First-principles data

When Ni3In (P63/mmc) is measured, the formation enthalpy is -47.1 kJ/mol, or -0.122 eV per atom (at 298 K). Ni3In (P63/mmc) was studied in r2SCAN meta-GGA, where its ΔH_f equals -0.1 eV per atom.

Within r²SCAN+rVV10, Cu₂CdGeSe₂S₂ (C2, monoclinic) is found to have a ΔH_f of -0.5 eV per atom.

Within r²SCAN+rVV10, YCu₂Ge₂ (yttrium copper germanide) (I4/mmm, tetragonal) is found to have a ΔH_f of -0.6 eV per atom.

VPd₂Cu intermetallic (I4/mmm, tetragonal) was studied in r2SCAN meta-GGA, where its ΔH_f equals -0.2 eV per atom.

Cu₂HgSnSeS₃ (Cm, monoclinic) was studied in HSE06+D3, where its ΔH_f equals -0.4 eV per atom.

TiV₄W intermetallic (F4̄3m, cubic) was studied in r2SCAN meta-GGA, where its ΔH_f equals 0.0 eV per atom.

Ta2Nb3Mo2 (I4mm) was studied in r2SCAN meta-GGA, where its ΔH_f equals -0.1 eV per atom.

Within r2SCAN meta-GGA, Sc₃Se₂S₂ (C2/m, monoclinic) is found to have a ΔH_f of -2.1 eV per atom.

Experimentally, MgTi2O5 (Cmcm) has a formation enthalpy of -2509 kJ/mol (298 K, NIST-JANAF thermochemical tables). Within HSE06+D3, karrooite (MgTi₂O₅) is found to have a ΔH_f of -3.2 eV per atom.

ReNi (P4/mmm) was studied in r2SCAN meta-GGA, where its ΔH_f equals 0.1 eV per atom.

Within r2SCAN meta-GGA, Y3Sb2Te (P-3m1) is found to have a ΔH_f of -1.5 eV per atom.

As measured, SrZrO3 (Pnma) has a formation enthalpy of -1767.3 kJ/mol (298 K). Within HSE06 hybrid DFT, SrZrO3 (Pnma) is found to have a ΔH_f of -3.4 eV per atom.

Ca₅Au₂N₄ (calcium gold nitride) (P4/ncc, tetragonal) was studied in r2SCAN meta-GGA, where its ΔH_f equals -0.8 eV per atom.

Within HSE06+D3, MoTeSe (P-3m1) is found to have a ΔH_f of -0.5 eV per atom.

Sb₂TeSe₂ (R3̄m, rhombohedral) was studied in r²SCAN+rVV10, where its ΔH_f equals -0.2 eV per atom.

LaIr₂Zn₂ intermetallic (P4/mmm, tetragonal) was studied in r2SCAN meta-GGA, where its ΔH_f equals -0.6 eV per atom.

Lu₃HfAs₄ (lutetium hafnium arsenide) (Cmmm, orthorhombic) was studied in r2SCAN meta-GGA, where its ΔH_f equals -1.6 eV per atom.

Within HSEsol, Na₂HgSnS₄ (sodium mercury tin sulfide) (I4̄, tetragonal) is found to have a ΔH_f of -0.8 eV per atom.

Ba₃B₂S₆ (C2/c, monoclinic) was studied in r2SCAN meta-GGA, where its ΔH_f equals -1.7 eV per atom.

Within r²SCAN+rVV10, ErHSe (P6̄m2, hexagonal) is found to have a ΔH_f of -1.7 eV per atom.

Within r2SCAN meta-GGA, La3Pd6Al2 (Im-3m) is found to have a ΔH_f of -0.9 eV per atom.

Within r²SCANh, Y₃AlO₆ (yttrium aluminum oxide) (Cmc2₁, orthorhombic) is found to have a ΔH_f of -3.8 eV per atom.

Experimentally, Sc2O3 (Ia-3) has a formation enthalpy of -1908.3 kJ/mol, or -3.9556 eV/atom (cubic, 298 K). cubic Sc₂O₃ was studied in r²SCAN+rVV10, where its ΔH_f equals -3.9 eV per atom.

Within r²SCAN+U, NiMnTiO₄ (nickel manganese titanium oxide) (P4₃22, tetragonal) is found to have a ΔH_f of -2.4 eV per atom.